phi-AgIn₂ (at a pressure of 2 GPa) was studied in DFT-HSE06, where its mean atomic volume equals 21.9 A^3/atom. Measurements on AgIn2 (I4/mcm) at ambient pressure find a volume of 22.17 Å³/atom (diffraction).
Within PBEsol+SOC, the Ti-Ni-Co compound TiNiCo₄ (No. 216) is found to have a density of states N(E) averaged over approximately E_F ± 0.2 eV of 1.541 states/eV per atom, a largest local magnetic moment (spin contribution) of 1.391 μB and a largest absolute orbital contribution to an atom's magnetic moment of 0.074 μB.
MgScCu2 (P4/mmm) was studied in vdW-DF3-opt2, where its heat of formation equals -0.21 eV/atom.
Within SevenNet-l3i5 (machine-learned potential), V3Mo (P4/mmm) is found to have a mean atomic volume of 14.1 A^3/atom.
Within DFT-PBEsol, the Ti-V-Cr compound TiVCr₄ (No. 216) (same cell size and shape as TiTaCr₄) is found to have a lowest optical phonon frequency at Γ (imaginary shown as negative) of 208.5 cm-1.
HfO2 (P42/nmc) (-1% uniaxial strain along [110]) was studied in DFT-HSE06, where its theoretical smallest direct gap equals 6.369 eV. Measurements on unstrained HfO2 (monoclinic, P21/c) find a smallest direct gap of 5.61 eV (powder, 300 K, diffuse reflectance).
Within DFT-PBEsol, ordered In₀.₅Ga₀.₅As₀.₂₅P₀.₅Sb₀.₂₅ (No. 3) (at a pressure of 1 GPa) (remark: without LO-TO splitting) is found to have a highest phonon wavenumber at q = 0 (without LO–TO splitting) of 318 cm-1.
NbRuCu (I4mm) was studied in DFT-PBEsol, where its K_0 equals 222 GPa.
the titanium platinum boride Ti₃PtB₄ (No. 47) was studied in PET-OMat-S (machine-learned potential) (remark: without LO-TO splitting), where its highest phonon wavenumber at q = 0 (without LO–TO splitting) equals 843 cm-1.
Within DFT-HSE06, the aluminum niobium oxide AlNbO₄ (No. 109) (same cell size and shape as GaNbO₄) is found to have a theoretical energy band gap of 3.59 eV.
Within DFT-PBEsol, MgZn4SeTe4 (R3m) (at 1 GPa) is found to have a mean atomic volume of 27.2 A^3/atom.
Within LAK, ordered Hf₀.₅Zr₀.₅O₂ (No. 113) is found to have a theoretical smallest direct gap of 4.383 eV.